Calculated properties

Ga₄C [R-3m], -0.5% (0001) biaxial strain by DFT (r2SCAN) → unit cell dimension a 7.468 Å, unit-cell parameter c 17.18 Å, ρ 5.240 g/cm3, average distance from each atom to its closest neighbor 2.045 Å, shortest Ga nearest-neighbour distance 2.093 Å, longest Ga–neighbour distance in the first coordination sphere 2.647 Å
MoWS₂Se₂ [P-6m2], -0.75% (0001) biaxial strain by PBE+D3(BJ) → unit cell dimension a 3.187 Å, unit-cell parameter c 12.49 Å, ρ 7.588 g/cm3, average distance from each atom to its closest neighbor 2.463 Å, shortest Mo nearest-neighbour distance 2.511 Å, longest Mo–neighbour distance in the first coordination sphere 2.511 Å
carborundum [Imm2], -3% (001) biaxial strain by DFT-PBE → unit cell dimension a 3.016 Å, b 14.88 Å, unit-cell parameter c 4.695 Å, ρ 3.160 g/cm3, average distance from each atom to its closest neighbor 1.749 Å, shortest C nearest-neighbour distance 1.589 Å; vs measured: unstrained SiC (alpha, P63mc): density 3.15 g/cm³ (single crystal, whisker, from specific gravity)
Cd₅ZnSSe₅ [Cm], -1.2% uniaxial strain parallel to [010] by DFT (r2SCAN) → unit cell dimension a 22.14 Å, b 4.193 Å, unit-cell parameter c 7.413 Å, ρ 5.380 g/cm3, average distance from each atom to its closest neighbor 2.549 Å, shortest Zn nearest-neighbour distance 2.454 Å
3C-barium ruthenium trioxide by DFT-PBEsol → unit cell dimension a 3.971 Å, ρ 7.594 g/cm3, average distance from each atom to its closest neighbor 2.150 Å; vs measured: a = 4.006 Å (powder X-ray diffraction)
Ga₄Te₂SeS [P3m1] by PBE+D3(BJ) → unit cell dimension a 3.899 Å, unit-cell parameter c 16.14 Å, ρ 5.041 g/cm3, average distance from each atom to its closest neighbor 2.500 Å
TiVI₆ [P-31m], +1% uniaxial strain parallel to [0001] by PBE+D3(BJ) → unit cell dimension a 6.956 Å, unit-cell parameter c 6.536 Å, ρ 5.215 g/cm3, average distance from each atom to its closest neighbor 2.757 Å, shortest I nearest-neighbour distance 2.757 Å, longest I–neighbour distance in the first coordination sphere 2.760 Å
ordered Hf₀.₅Zr₀.₅N [P4/nmm], -1% (001) biaxial strain by DFT-PBE → unit cell dimension a 3.195 Å, unit-cell parameter c 9.181 Å, ρ 10.55 g/cm3, average distance from each atom to its closest neighbor 2.256 Å, shortest Hf nearest-neighbour distance 2.253 Å, longest Hf–neighbour distance in the first coordination sphere 2.277 Å
MoWSe4 [P-3m1] by PBE+D3(BJ) → unit cell dimension a 3.279 Å, unit-cell parameter c 25.52 Å, ρ 8.325 g/cm3, average distance from each atom to its closest neighbor 2.532 Å, shortest Se nearest-neighbour distance 2.528 Å, longest Se–neighbour distance in the first coordination sphere 2.536 Å
WMoSe₃Te [P3m1] by rev-vdW-DF2 → unit cell dimension a 3.361 Å, unit-cell parameter c 13.29 Å, ρ 8.229 g/cm3, average distance from each atom to its closest neighbor 2.579 Å, shortest W nearest-neighbour distance 2.549 Å, longest W–neighbour distance in the first coordination sphere 2.720 Å
Mo4SSe7 [P3m1], +1% biaxial strain in the (0001) plane by PBE+D3(BJ) → unit cell dimension a 3.291 Å, unit-cell parameter c 25.16 Å, ρ 6.816 g/cm3, average distance from each atom to its closest neighbor 2.512 Å, shortest Se nearest-neighbour distance 2.528 Å, longest Se–neighbour distance in the first coordination sphere 2.537 Å
CdMgZn2Te4 [Pmm2] by DFT-PBE → unit cell dimension a 4.493 Å, b 8.975 Å, unit-cell parameter c 6.419 Å, ρ 4.990 g/cm3, average distance from each atom to its closest neighbor 2.728 Å, shortest Cd nearest-neighbour distance 2.846 Å
iridium ditelluride [P-3m1], +0.75% (11-20) biaxial strain by r2SCAN+D3(BJ) → unit cell dimension a 3.955 Å, unit-cell parameter c 5.449 Å, ρ 10.13 g/cm3, average distance from each atom to its closest neighbor 2.656 Å, shortest Te nearest-neighbour distance 2.656 Å, longest Te–neighbour distance in the first coordination sphere 2.656 Å; vs measured: unstrained IrTe2 (P-3m1): a = 3.94, c = 5.406 Å (single crystal, 300 K, single-crystal X-ray diffraction), density 10.3 g/cm³ (X-ray density)
ordered SnS₁.₇₅Se₀.₂₅ [Pm] by PBE+D3(BJ) → unit cell dimension a 6.385 Å, b 3.689 Å, unit-cell parameter c 11.69 Å, ρ 4.693 g/cm3, average distance from each atom to its closest neighbor 2.595 Å, interaxial angle β in the conventional cell 90.00 deg
Pt₄Zn₃Ga₃ [P2/m], +2.4% (001) biaxial strain by DFT-PBE → unit cell dimension a 5.422 Å, b 4.359 Å, unit-cell parameter c 7.207 Å, ρ 11.56 g/cm3, average distance from each atom to its closest neighbor 2.556 Å, shortest Pt nearest-neighbour distance 2.526 Å
WMoSeSTe₂ [P3m1], +3% (0001) biaxial strain by rev-vdW-DF2 → unit cell dimension a 3.484 Å, unit-cell parameter c 26.26 Å, ρ 7.775 g/cm3, average distance from each atom to its closest neighbor 2.594 Å, shortest Mo nearest-neighbour distance 2.468 Å, longest Mo–neighbour distance in the first coordination sphere 2.742 Å
TaSnPt2Te8 [P2/m], +1.5% biaxial strain in the (001) plane by r2SCAN+D3(BJ) → unit cell dimension a 5.987 Å, b 8.327 Å, unit-cell parameter c 6.829 Å, ρ 8.344 g/cm3, average distance from each atom to its closest neighbor 2.756 Å, shortest Sn nearest-neighbour distance 2.938 Å
Mo₃Ru₅ [Pmm2], -1.5% (001) biaxial strain by DFT (r2SCAN) → unit cell dimension a 2.724 Å, b 8.623 Å, unit-cell parameter c 4.799 Å, ρ 11.69 g/cm3, average distance from each atom to its closest neighbor 2.655 Å, shortest Mo nearest-neighbour distance 2.651 Å
CuFeSeTe [Pmm2], +0.8% (001) biaxial strain by rev-vdW-DF2 → unit cell dimension a 3.914 Å, b 3.916 Å, unit-cell parameter c 5.667 Å, ρ 6.232 g/cm3, average distance from each atom to its closest neighbor 2.463 Å, shortest Se nearest-neighbour distance 2.419 Å
LiHgNiF₆ [P-31c] by PBE+U → unit cell dimension a 5.200 Å, unit-cell parameter c 9.848 Å
Hf₂WTiO₈ [C2/m] by DFT-PBE → unit cell dimension a 9.639 Å, b 6.233 Å, unit-cell parameter c 4.800 Å, ρ 8.254 g/cm3, average distance from each atom to its closest neighbor 2.019 Å, interaxial angle β in the conventional cell 90.82 deg
trigermanium tetranitride [I-43d] by DFT-PBE → unit cell dimension a 6.874 Å, ρ 5.602 g/cm3, average distance from each atom to its closest neighbor 1.864 Å; vs measured: Ge3N4 (hexagonal): density 5.25 g/cm³ (powder, 298 K)
Mn₂PtPd₅ [P4/mmm], -1.6% (110) biaxial strain by DFT-PBEsol → unit cell dimension a 3.848 Å, unit-cell parameter c 7.598 Å, ρ 12.36 g/cm3, average distance from each atom to its closest neighbor 2.678 Å, shortest Pt nearest-neighbour distance 2.678 Å, longest Pt–neighbour distance in the first coordination sphere 2.763 Å
Ti3AlC [Pm-3m], at 2 GPa by DFT-PBEsol → unit cell dimension a 4.125 Å, ρ 4.321 g/cm3, average distance from each atom to its closest neighbor 2.233 Å, shortest C nearest-neighbour distance 2.062 Å, longest C–neighbour distance in the first coordination sphere 2.062 Å, volume strain εV -1.192 %; vs measured: Ti3AlC (ordered fcc, Pm-3m) at ambient pressure: a = 4.15 Å
Li₃Ag₃Sn₂ [Pmm2], -2% (001) biaxial strain by DFT-PBEsol → unit cell dimension a 4.602 Å, b 5.848 Å, unit-cell parameter c 5.054 Å, ρ 7.103 g/cm3, average distance from each atom to its closest neighbor 2.817 Å, shortest Li nearest-neighbour distance 2.800 Å
BaLaCo₂O₆ [P4/mmm], +1% (001) biaxial strain by DFT-PBEsol → unit cell dimension a 3.888 Å, unit-cell parameter c 7.493 Å, ρ 7.183 g/cm3, average distance from each atom to its closest neighbor 2.063 Å, shortest Ba nearest-neighbour distance 2.750 Å, longest Ba–neighbour distance in the first coordination sphere 2.802 Å; vs measured: unstrained BaLaCo2O6 (P4/mmm): a = 3.9, c = 7.716 Å (X-ray powder diffraction)
MgPb4S3Se2 [Cm] by DFT (r2SCAN) → unit cell dimension a 13.90 Å, b 4.167 Å, unit-cell parameter c 10.40 Å, ρ 7.034 g/cm3, average distance from each atom to its closest neighbor 2.796 Å, interaxial angle β in the conventional cell 119.7 deg
W₃MoGeSi₇ [Pm], -1% (010) biaxial strain by DFT (r2SCAN) → unit cell dimension a 4.493 Å, b 4.579 Å, unit-cell parameter c 7.810 Å, ρ 9.473 g/cm3, average distance from each atom to its closest neighbor 2.564 Å, shortest Ge nearest-neighbour distance 2.594 Å
RbAgF₃ [Pm-3m], initial space group: Pm-3m by DFT (LDA) → unit cell dimension a 4.257 Å, ρ 5.389 g/cm3, average distance from each atom to its closest neighbor 2.305 Å, minimum distance from Ag to any other atom 2.128 Å
HfZr3Nb2N6 [P3m1], -1% biaxial strain in the (0001) plane by DFT-PBEsol → unit cell dimension a 3.147 Å, unit-cell parameter c 15.61 Å, ρ 8.956 g/cm3, average distance from each atom to its closest neighbor 2.225 Å, shortest Hf nearest-neighbour distance 2.222 Å, longest Hf–neighbour distance in the first coordination sphere 2.224 Å
cadmium difluoride, sheet by DFT-PBE → unit cell dimension a 3.552 Å, average distance from each atom to its closest neighbor 2.279 Å, distance between the outermost atomic planes 1.987 Å, shortest Cd nearest-neighbour distance 2.279 Å, longest Cd–neighbour distance in the first coordination sphere 2.279 Å
BaAl₂HfO₆ [I-42m] by DFT (r2SCAN) → unit cell dimension a 5.313 Å, unit-cell parameter c 7.564 Å, ρ 7.246 g/cm3, average distance from each atom to its closest neighbor 2.013 Å